Calculated properties

W₂MoSi₆ (C2/m, monoclinic) was studied in rev-vdW-DF2 (remark: doubtful: it includes the strain energy of another functional's geometry), where its energy of formation equals -0.31 eV per atom. Within r2SCAN meta-GGA, an atomically thin sheet of SbI₃ (biaxial strain ε_∥ = +0.8%) is found to have an energy relative to the unstrained cell of 0.418 meV/atom and a mean in-plane stress, positive in tension of 0.147 N/m. YP (Fm3̄m, cubic) was studied in DFT (PBE), where its volume equals 22.7 Å³ per atom. As measured, it has a volume of 22.57 Å³/atom (diffraction). Rb3Sb2Cl9 (P321) (on the lattice of Cs3Sb2Cl9) was studied in PBE0@PBE, where its calculated smallest direct gap equals 3.858 eV.